DFT results

formula, space group, theory, longitudinal speed of sound [km/s], transverse speed of sound [km/s], Debye temperature [K], measured
LaNiC2, "Amm2, #38", MS2, 6.20, 3.57, 490, "Debye temperature 445 K (orthorhombic Amm2, calorimetric, low-temperature specific heat)"